Within HSE06, SrGe7P12 (R-3) is found to have a high-frequency dielectric constant of 10.8, a real part of the refractive index of 3.29, a birefringence δ of 0.259, a below-bandgap Fresnel reflectance of 0.285 and a high-frequency polarizability α_∞ of 78.5 Å³ per formula unit.

Within r2SCAN, beta-lithium orthophosphate (Pmn2_1) is found to have a high-frequency dielectric constant of 2.44, an ε_ion of 2.89, a real part of the refractive index of 1.56, a birefringence δ of 0.013, a below-bandgap Fresnel reflectance of 0.048 and a high-frequency polarizability α_∞ of 5.94 Å³ per formula unit. When it is measured, the refractive index is 1.55 (at 589 nm, least principal value, optical mineralogy).

Within HSE06, Li5NbO5 (C2/c) is found to have a high-frequency dielectric constant of 3.03, a real part of the refractive index of 1.74, a birefringence δ of 0.071, a below-bandgap Fresnel reflectance of 0.073 and a high-frequency polarizability α_∞ of 10.9 Å³ per formula unit.

Within r2SCAN+U and HSE06, NiP4O11 (P-1) is found to have a high-frequency dielectric constant of 2.56, an ε_ion of 2.53, a real part of the refractive index of 1.60, a birefringence δ of 0.016, a below-bandgap Fresnel reflectance of 0.053 and a high-frequency polarizability α_∞ of 16.0 Å³ per formula unit.

SrCa2CoF8 (P2/m) was studied in r2SCAN+U and HSE06, where its high-frequency dielectric constant equals 2.22, its ε_ion equals 12.5, its real part of the refractive index equals 1.49, its birefringence δ equals 0.008, its below-bandgap Fresnel reflectance equals 0.039 and its high-frequency polarizability α_∞ equals 11.0 Å³ per formula unit.

Within r2SCAN, Ba3SrTa2O9 (P63/m) is found to have a high-frequency dielectric constant of 3.71, an ε_ion of 15.9, a real part of the refractive index of 1.93, a birefringence δ of 0.085, a below-bandgap Fresnel reflectance of 0.100 and a high-frequency polarizability α_∞ of 28.1 Å³ per formula unit.

InMoOF2 (P4/mmm) was studied in r2SCAN+U and HSE06 (remark: has imaginary modes), where its high-frequency dielectric constant equals 5.48, its real part of the refractive index equals 2.34, its birefringence δ equals 0.491, its below-bandgap Fresnel reflectance equals 0.161, its high-frequency polarizability α_∞ equals 10.7 Å³ per formula unit and its largest ω_LO among the polar modes equals 651 cm^-1.

Within HSE06, Ba2Gd(CO3)2F3 (Pbcn) is found to have a high-frequency dielectric constant of 2.67, a real part of the refractive index of 1.63, a birefringence δ of 0.039, a below-bandgap Fresnel reflectance of 0.058 and a high-frequency polarizability α_∞ of 16.8 Å³ per formula unit.

Within HSE06, ReO3-type scandium(III) fluoride is found to have a high-frequency dielectric constant of 2.01, a real part of the refractive index of 1.42, a birefringence δ of 0.000, a below-bandgap Fresnel reflectance of 0.030 and a high-frequency polarizability α_∞ of 3.95 Å³ per formula unit. In the lab, it shows a refractive index of 1.401 (at 589 nm, only one index listed).

Within r2SCAN and r2SCAN+rVV10, Ag2GeTe2Se (Cmc21) is found to have a high-frequency dielectric constant of 13.1, an ε_ion of 2.74, a real part of the refractive index of 3.62, a birefringence δ of 0.304, a below-bandgap Fresnel reflectance of 0.322 and a high-frequency polarizability α_∞ of 33.1 Å³ per formula unit.

Within r2SCAN, zinc orthosilicate (I-42m) is found to have a high-frequency dielectric constant of 3.03, an ε_ion of 3.43, a real part of the refractive index of 1.74, a birefringence δ of 0.011, a below-bandgap Fresnel reflectance of 0.073 and a high-frequency polarizability α_∞ of 8.29 Å³ per formula unit. Experiment gives Zn2SiO4 (willemite) a refractive index of 1.691 (natural mineral). Experiment gives Zn2SiO4 (willemite, R-3) a size of the birefringence of 0.03 (at 589 nm).

H14SiC4N2F6 (P-1) was studied in HSE06, where its high-frequency dielectric constant equals 2.11, its real part of the refractive index equals 1.45, its birefringence δ equals 0.024, its below-bandgap Fresnel reflectance equals 0.034 and its high-frequency polarizability α_∞ equals 13.7 Å³ per formula unit.

YMn2O5 (Pbam) was studied in HSE06, where its high-frequency dielectric constant equals 5.26, its real part of the refractive index equals 2.29, its birefringence δ equals 0.304, its below-bandgap Fresnel reflectance equals 0.154 and its high-frequency polarizability α_∞ equals 12.3 Å³ per formula unit.

Within r2SCAN and r2SCAN+rVV10, Ba5CrN5 (C2/m) is found to have a high-frequency dielectric constant of 11.3, an ε_ion of 10.9, a real part of the refractive index of 3.36, a birefringence δ of 0.889, a below-bandgap Fresnel reflectance of 0.293 and a high-frequency polarizability α_∞ of 49.6 Å³ per formula unit.

CsGaUO2(PO4)2 (P-1) was studied in r2SCAN, where its high-frequency dielectric constant equals 2.60, its ε_ion equals 3.83, its real part of the refractive index equals 1.61, its birefringence δ equals 0.101, its below-bandgap Fresnel reflectance equals 0.055 and its high-frequency polarizability α_∞ equals 21.7 Å³ per formula unit.

Within r2SCAN, Ti2Ru3Sb2 (R3m) is found to have a high-frequency dielectric constant of 24.5, an ε_ion of 23.6, a real part of the refractive index of 4.95, a birefringence δ of 0.075, a below-bandgap Fresnel reflectance of 0.441 and a high-frequency polarizability α_∞ of 24.9 Å³ per formula unit.

C3H4AgN3 (Pna2_1) was studied in HSE06, where its high-frequency dielectric constant equals 3.02, its real part of the refractive index equals 1.74, its birefringence δ equals 0.194, its below-bandgap Fresnel reflectance equals 0.072 and its high-frequency polarizability α_∞ equals 10.3 Å³ per formula unit.

tetragonal sodium cobalt diphosphate was studied in r2SCAN+U and HSE06 (remark: has imaginary modes), where its high-frequency dielectric constant equals 2.41, its real part of the refractive index equals 1.55, its birefringence δ equals 0.087, its below-bandgap Fresnel reflectance equals 0.047, its high-frequency polarizability α_∞ equals 11.8 Å³ per formula unit and its largest ω_LO among the polar modes equals 1227 cm^-1.

Within r2SCAN and r2SCAN+rVV10, GeSbSe (Pnna) is found to have a high-frequency dielectric constant of 10.3, an ε_ion of 3.08, a real part of the refractive index of 3.21, a birefringence δ of 0.307, a below-bandgap Fresnel reflectance of 0.275 and a high-frequency polarizability α_∞ of 16.1 Å³ per formula unit.

double perovskite barium holmium niobate was studied in HSE06, where its high-frequency dielectric constant equals 4.22, its real part of the refractive index equals 2.05, its birefringence δ equals 0.000, its below-bandgap Fresnel reflectance equals 0.119 and its high-frequency polarizability α_∞ equals 18.6 Å³ per formula unit.

Within r2SCAN and r2SCAN+rVV10, Ba4OBr6 (P63mc) is found to have a high-frequency dielectric constant of 3.31, an ε_ion of 4.52, a real part of the refractive index of 1.82, a birefringence δ of 0.006, a below-bandgap Fresnel reflectance of 0.085 and a high-frequency polarizability α_∞ of 37.7 Å³ per formula unit.

stannic fluoride (I4/mmm) was studied in HSE06, where its high-frequency dielectric constant equals 2.29, its real part of the refractive index equals 1.51, its birefringence δ equals 0.009, its below-bandgap Fresnel reflectance equals 0.042 and its high-frequency polarizability α_∞ equals 4.55 Å³ per formula unit.

Within r2SCAN+U and HSE06, BaMnFeF7 (P2_1/c) is found to have a high-frequency dielectric constant of 2.51, an ε_ion of 8.20, a real part of the refractive index of 1.58, a birefringence δ of 0.021, a below-bandgap Fresnel reflectance of 0.051 and a high-frequency polarizability α_∞ of 11.0 Å³ per formula unit.

Within r2SCAN, Li2Cr2O7·2H2O (C2/c) is found to have a high-frequency dielectric constant of 2.93, an ε_ion of 3.67, a real part of the refractive index of 1.71, a birefringence δ of 0.068, a below-bandgap Fresnel reflectance of 0.069 and a high-frequency polarizability α_∞ of 16.9 Å³ per formula unit.